With r2SCAN+U, we obtain for CaMnF6 (calcium manganese fluoride) [R-3] a formation enthalpy of -3.21 eV per atom.
Experimentally, BiPO4 (monoclinic, P21/c) has a formation enthalpy of -1173 kJ/mol. With r²SCAN, we obtain for low-temperature monoclinic bismuth(III) phosphate (spin-paired calculation) a formation enthalpy of -2.09 eV per atom.
Calculations on Ba3InAs3 (barium indium arsenide) [Pnma] with r²SCAN yield a formation enthalpy of -1.23 eV per atom.
In the lab, GeS2 (P21/c) shows a formation enthalpy of -125 kJ/mol (at 298 K, by fluorine bomb calorimetry). With HSE06+D3, we obtain for orthorhombic germanium(IV) sulfide [Fdd2] a formation enthalpy of -0.39 eV per atom.
Calculations on ω-zirconium [P6/mmm] (spin-paired calculation) with r²SCAN yield a formation enthalpy of 0.00 eV per atom.
With HSE06+D3, we obtain for tetraarsenic triselenide [Pnma] a formation enthalpy of -0.03 eV per atom.
Calculations on US2O9 [P-1] with r2SCAN+rVV10 yield a formation enthalpy of -2.00 eV per atom.
With r2SCAN+rVV10, we obtain for Ho2NBr2 [R-3m] a formation enthalpy of -2.04 eV per atom.
Calculations on Ga2SnO4 (gallium tin oxide) [Ama2] with r²SCAN yield a formation enthalpy of -1.82 eV per atom.
With r²SCAN, we obtain for Sc3Ru3SiP2 [P-62m] a formation enthalpy of -1.26 eV per atom.
With r²SCAN, we obtain for HfZr4N4 (hafnium zirconium nitride) [I4/m] a formation enthalpy of -1.74 eV per atom.
Calculations on titanium diselenide [Fd-3m] with r²SCAN yield a formation enthalpy of -1.28 eV per atom.
Calculations on BiIn8Ga16Al7O48 [C2] with r2SCANh yield a formation enthalpy of -2.23 eV per atom.
With r2SCANh, we obtain for Cu2SiSe2S [Cmc21] a formation enthalpy of -0.46 eV per atom.
As measured, SiC (P63mc) has a formation enthalpy of -65.2 kJ/mol, or -0.338 eV/atom (6H, 298 K). Calculations on 6H-SiC [P63mc] with HSE06 yield a formation enthalpy of -0.28 eV per atom.
Calculations on HfNbAlC [P-3m1] with r²SCAN yield a formation enthalpy of -0.67 eV per atom.
With r²SCAN, we obtain for Cu2BeSnTe4 (copper beryllium tin telluride) [I-4] a formation enthalpy of -0.24 eV per atom.
In experiments on BaSe (Fm-3m), the formation enthalpy is -364 kJ/mol (cubic). With r²SCAN, we obtain for NaCl-type barium selenide a formation enthalpy of -2.39 eV per atom.
In the lab, CaO (Fm-3m) shows a formation enthalpy of -3.3 eV/atom (298 K). With r2SCAN+U+rVV10, we obtain for rock-salt quicklime [Fm-3m] a formation enthalpy of -3.31 eV per atom.
With r²SCAN, we obtain for intermetallic Ti3MoNi [Cmcm] a formation enthalpy of -0.21 eV per atom.
Calculations on CaLa5S8 (calcium lanthanum sulfide) [I-4] with r2SCAN+rVV10 yield a formation enthalpy of -2.51 eV per atom.
Experimentally, Zr5Si3 (P63/mcm) has a formation enthalpy of -613 kJ/mol. Calculations on D88 Zr5Si3 with PBEsol yield a formation enthalpy of -0.89 eV per atom.
Calculations on TlGa32Al15O72 (thallium gallium aluminum oxide) [P3] with r²SCAN yield a formation enthalpy of -2.41 eV per atom.
Calculations on Ta2P4O15 [P21] with r²SCAN yield a formation enthalpy of -2.54 eV per atom.